* RbAg2SbS4 (P3221, trigonal): BEEF-vdW (remark: it relaxed far from the starting structure) lattice parameter along the a axis 6.799 Å, cell parameter along the c axis 17.565 Å [experiment: a = 6.63, c = 16.7 Å (crystal structure determination)]
* GdRh (Pm-3m): r²SCAN+D4 magnetization M 3.5 Bohr magnetons per atom [experiment: GdRh (phase not stated): saturation moment per atom 3.3 μB (4.2 K)]
* BaV6O11 (P63/mmc, hexagonal): rev-vdW-DF2 spin magnetic moment of V 1.15 μB
* α-BiB3O6 (C2, monoclinic): AM05 (remark: it relaxed far from the starting structure) c33 120 GPa, c44 6.3 GPa, c66 64.4 GPa